Calculated properties

| Compound | Symmetry | Case | Method | Remark | Result | measured |
|---|---|---|---|---|---|---|
| InGa3N4 | P3m1, no. 156 | -1% [0001] uniaxial strain | GFN1-xTB (tight binding) | - | strain-induced change in total energy 0.720 meV/atom; uniaxial tensile stress (negative in compression) -1.647 GPa | - |
| YTaO4 | P-4m2, no. 115 | under an applied pressure of 4.5 GPa | DFT (PBE) | - | average volume per atom 11.3 A^3/atom | YTaO4 (P2/c) at ambient pressure: volume = 12.21 Å³/atom (diffraction) |
| InLiO | P4/mmm | +4.5% biaxial strain in the (110) plane | PET-OMAD-S (machine-learned potential) | - | average volume per atom 13.7 A^3/atom | - |
| Mg2CaHgO4 | R3m, no. 160 | under an applied pressure of 10 GPa | PBE+D3(BJ) | doubtful | harmonic mean of the directional hole effective masses 1.516 mₑ | - |
| CoNi3Ge2Si2 | Pm, no. 6 | - | rSCAN | - | density of states within about 0.2 eV of the Fermi energy 0.284 states/eV per atom | - |
| Li2HfMoO6 | R3 | - | CHGNet 0.3.0 (machine-learned potential) | - | elastic tensor component C11 146.3 GPa; elastic tensor component C12 84.13 GPa; elastic tensor component C13 18.75 GPa; elastic tensor component C33 70.34 GPa; elastic tensor component C44 0.23 GPa | - |
| BeGd3CrS7 | P63 | - | PBE+U | - | unit-cell edge length a 9.691 Å; lattice parameter c 6.042 Å | - |
| LiNbO2 | P63/mmc, no. 194 | biaxial ε∥ = -0.5%, (11-20) plane | GW (G0W0@PBE) | - | computed Eg (direct) 2.395 eV | - |
| RbPF6 | R-3, no. 148 | - | r²SCAN+D4 | without LO-TO splitting | ω_max(Γ) 807 cm-1 | - |
| Al3SbAs2 | P3m1, no. 156 | biaxial ε∥ = -4.5%, (0001) plane | PBEsol+D3 | - | strain-induced change in total energy 47.73 meV/atom; average of the two in-plane principal stresses (tension taken as positive) -7.210 GPa | - |
| CrFePd6 | I4mm | +1.5% uniaxial strain along [110], other dimensions held | DFT-LDA | doubtful: the run may have ended in a false, metastable or unconverged electronic or spin state | mean nearest-neighbor separation 2.656 Å; smallest first-neighbour distance of iron 2.641 Å; distance from iron to the furthest atom in its first coordination sphere 2.708 Å | - |
| Y2Co2O3S3 | P-4m2, no. 115 | - | DFT (PBEsol) | - | formation energy from the elements -1.52 eV per atom | - |
| cristobalite-type BPO4 | I-4, no. 82 | - | PET-OMAD-S (machine-learned potential) | - | GH 59.75 GPa; E_VRH 131.9 GPa; elastic tensor component C11 143.8 GPa; elastic tensor component C12 -38.52 GPa; elastic tensor component C13 41.99 GPa; elastic tensor component C33 153.8 GPa | - |
| Ge5Si7 | P3m1, no. 156 | biaxial ε∥ = -1.5%, (10-10) plane | HSE06 hybrid DFT | doubtful: the result may owe much to the strain of another method's geometry | computed electronic band gap 0.50 eV | - |
| Pb2ZrTiO6 | R3m, no. 160 | - | AM05 | - | harmonic mean of the directional hole effective masses 0.622 mₑ | - |
| Cd2SiGeO6 | R-3 | - | PBE+rVV10L | doubtful: it includes the strain energy of another functional's geometry | formation energy from the elements -1.67 eV per atom | - |
| low cristobalite (SiO2) | - | - | r2SCAN meta-GGA | - | bulk modulus B 15 GPa | bulk modulus = 16.4 GPa (α-cristobalite, 298 K, adiabatic, Voigt-Reuss-Hill average) |
| GdRh5 | P6/mmm | - | SevenNet-l3i5 (machine-learned potential) | - | average volume per atom 17.3 A^3/atom | volume = 16.60 Å³/atom (diffraction) |
| PtCuAl5 | Cm | on the lattice of NiCuAl5 | BLYP | - | computed electronic band gap 0.00 eV | - |
| La2ScLuO6 | Pm | - | SevenNet-0 (machine-learned potential) | - | GH 41.34 GPa; E_VRH 112.4 GPa | - |
| CdCl2-type NiCl2 | R-3m | -2% biaxial strain in the (0001) plane | DFT-LDA | doubtful | electron effective mass 1.41 mₑ | - |
| Hf3Nb2Cr3N8 | Pm, no. 6 | - | DFT (PBEsol) | - | average volume per atom 10.1 A^3/atom | - |
| In3GaN4 | Pm | +0.75% biaxial strain in the (001) plane | DFT (PBE) | - | distance from nitrogen to the furthest atom in its first coordination sphere 2.228 Å; strain perpendicular to the (001) plane -0.596 % | - |
| Heusler Co2MnSi | Fm-3m | - | DFT-LDA | - | average volume per atom 10.5 A^3/atom | volume = 11.09 Å³/atom (diffraction) |
| LiCoPO4 | R-3, no. 148 | - | HSE06 hybrid DFT | - | maximum site-projected spin moment 2.700 Bohr magnetons | LiCoPO4 (olivine, orthorhombic, Pnma): ordered moment = 3.54 μB (single crystal, for Co, 2 K, single-crystal neutron diffraction) |
| HfSi4C5 | P3m1, no. 156 | - | GFN1-xTB (tight binding) | doubtful | electron effective mass 6.33 mₑ | - |
| ZnO | P63/mmc, no. 194 | - | PBE0 | - | computed Eg (direct) 3.023 eV | ZnO (P63mc): band gap = 3.4 eV (0 K) |
| HfTaSi2 | Immm | - | DFT (PBEsol) | - | density of states within about 0.2 eV of the Fermi energy 0.404 states/eV per atom; avg. Fermi velocity vF 6.530 10⁵ m/s | - |
| IrCo4Ni2 | Cm, no. 8 | - | PET-OMat-S (machine-learned potential) | - | lowest zone-center optical phonon frequency (negative if imaginary) 107.5 cm-1 | - |
| Te | Pmma, no. 51 | - | DFT (PBE) | - | bulk modulus B 32 GPa | Te (P3121): bulk modulus = 23 GPa (measurement temperature between 1 and 300 K) |
| In2PBr | - | 2D slab, +2.4% in-plane biaxial strain | HSE06@PBE | - | computed Eg (direct) 1.272 eV | - |
| BaSrRu2O6 | Fm-3m, no. 225 | - | LDA (VWN) | - | density of states within about 0.2 eV of the Fermi energy 0.784 states/eV per atom; spin polarization ratio near the Fermi energy 7.21 %; maximum site-projected spin moment 0.594 Bohr magnetons | - |